Computed values

With HSE06 hybrid DFT, we obtain for Ca3PIBr2 (space group No. 123) a bulk elastic modulus of 36 GPa.

Calculations on CaZnAsI (space group No. 166) with rVV10 yield a bulk elastic modulus of 30 GPa.

Calculations on InAsO4 (space group I41/amd) with PET-OMAD-S (machine-learned potential) yield a bulk elastic modulus of 137 GPa.

Calculations on NaCl-type ScSb with GGA-PBEsol yield a bulk elastic modulus of 72 GPa. Experimentally, it has a bulk modulus of 58 GPa (powder, synchrotron X-ray diffraction under pressure).

With GGA-PBEsol, we obtain for KNaNb2O6 (space group No. 160) a bulk elastic modulus of 143 GPa. In the lab, KNaNb2O6 (alloy, Amm2) shows a bulk modulus of 127.7 GPa (resonant ultrasound spectroscopy).

Calculations on Ga3AlAs2Sb2 (space group No. 25) with MACE-MPA-0 (machine-learned potential) yield a bulk elastic modulus of 53 GPa.

With GGA-PBEsol, we obtain for Ba2TiTaO6 (space group No. 225) a bulk elastic modulus of 181 GPa.

With PET-OMat-S (machine-learned potential), we obtain for BaSrPd2Ga2Sn4 (space group No. 38) a bulk elastic modulus of 55 GPa.

With DFT-LDA, we obtain for La2PSe (space group P4/mmm) a bulk elastic modulus of 85 GPa.

With HSE06 hybrid DFT, we obtain for LaYSe4 (space group No. 12) a bulk elastic modulus of 58 GPa.

Calculations on Ga2BP3 (space group I-4m2) with GGA-PBEsol yield a bulk elastic modulus of 105 GPa.

Calculations on SrIr5 (space group P6/mmm) with GGA-PBEsol yield a bulk elastic modulus of 224 GPa.

With PET-OMat-S (machine-learned potential), we obtain for Ti3Pt3GeSi2 (space group Imm2) a bulk elastic modulus of 159 GPa.

With GGA-PBEsol, we obtain for WRh (space group No. 123) a bulk elastic modulus of 322 GPa.

With GGA-PBEsol, we obtain for NbVAl (space group No. 74) a bulk elastic modulus of 170 GPa.

With vdW-DF3-opt1, we obtain for KNaHgTe2 (space group No. 119) a bulk elastic modulus of 21 GPa.